tetragonal InAl4P5 in I-4 | PBEsol | volume: 21.3 Å³/atom
tetragonal Sn4Se5 in I4/m | r2SCAN | volume: 27.5 Å³/atom
rhombohedral CaSrSeTe in R3m | HSE06 | theoretical smallest direct gap: 3.292 eV | hole mass (harmonic mean over directions): 0.397 m_e
monoclinic BaMgPO4F in C2/c | PBEsol (remark: without LO-TO splitting) | highest zone-center phonon: 1006 cm-1
hexagonal CsZnP in P-6m2 | HSE06 | theoretical smallest direct gap: 1.530 eV | hole mass (harmonic mean over directions): 0.268 m_e | shear modulus (Hill average): 24.42 GPa | Young's modulus (Hill average): 59.71 GPa | elastic constant C11: 96.37 GPa | elastic constant C12: 26.98 GPa
monoclinic In3AlNP3 in Cm, +1.8% shear strain between [001] and [010] | r2SCAN | mean distance to the nearest neighbour: 2.300 Å | shortest distance from Al to its first shell of neighbours: 2.095 Å | longest distance from Al to its first shell of neighbours: 2.466 Å
trigonal VWSe2Te2 in P3m1 | rVV10 | density of states within about 0.2 eV of the Fermi level: 0.245 states/eV per atom | spin polarisation near the Fermi level: -45.32 % | largest spin moment on one atom: 0.882 μB
LiRbHgTe in F-43m | r2SCAN | electron effective mass: 0.36 m_e
orthorhombic Al4NP2Bi in Pmm2 | r2SCAN+rVV10 (remark: doubtful: it includes the strain energy of another functional's geometry) | formation energy: -0.43 eV/atom
orthorhombic CaMgRh2N2 in Fmmm | r2SCAN (remark: without LO-TO splitting) | highest zone-center phonon: 876 cm-1
tetragonal Na2ScCl5 in P4/mmm | HSE06+BSE | binding energy of the lowest direct exciton: 1.543 eV | energy of the lowest bright exciton: 3.484 eV | refractive index at 589 nm with excitons: 1.810
monoclinic Ba2CN2Br2 in C2/m | HSE06 | theoretical smallest direct gap: 5.170 eV
α-tantalum hemicarbide, +1.2% shear strain between [11-20] and [1-100] | OFR2 | density of states within about 0.2 eV of the Fermi level: 0.244 states/eV per atom | energy relative to the unstrained cell: 1.004 meV/atom | shear stress: 1.909 GPa
orthorhombic PrIrPt in Imma, -3% uniaxial strain along [100] | LDA | theoretical band gap: 0.00 eV
rhombohedral Li2MgHgN2 in R3m | BEEF-vdW | shear modulus (Hill average): 48.68 GPa | Young's modulus (Hill average): 122.0 GPa | elastic constant C11: 146.6 GPa | elastic constant C12: 36.19 GPa | elastic constant C13: 63.67 GPa | elastic constant C33: 121.2 GPa
tetragonal SrPd2GaP in I4mm | r2SCAN+SOC | density of states within about 0.2 eV of the Fermi level: 0.530 states/eV per atom
hexagonal CaPtP in P-6m2 | r2SCAN | formation energy: -1.27 eV/atom
orthorhombic InAl2P2As in Imm2 | PET-OMat-S+D3(BJ) (machine-learned potential) (remark: without LO-TO splitting) | highest zone-center phonon: 438 cm-1
trigonal GeSi2 in P-3m1 | HSE06 | theoretical smallest direct gap: 1.948 eV
cubic CdLa3O in Pm-3m, +2% uniaxial strain along [110], other dimensions held | HSE06 | lowest optical phonon at the zone centre (negative if imaginary): 71.76 cm⁻¹
tetragonal NbRhIr2 in P4/mmm, on the lattice of NbRhCo2 | HSE06 | lowest optical phonon at the zone centre (negative if imaginary): 194.8 cm⁻¹
cubic NbW3 in Fm-3m | PET-OMAD-S (machine-learned potential) (remark: without LO-TO splitting) | highest zone-center phonon: 232 cm-1
rhombohedral lead hafnate in R3m | LDA | volume: 13.6 Å³/atom [observed: PbHfO3 (Pbam): volume = 14.10 Å³/atom (100 K, diffraction)]
monoclinic ScAlTa2O8 in P2/m | r2SCAN (remark: doubtful: two programs disagree under PBEsol) | mean lattice thermal conductivity at 300 K: 11.69 W/(m K) | mean lattice thermal conductivity at 300 K with a single isotope of each element: 11.69 W/(m K)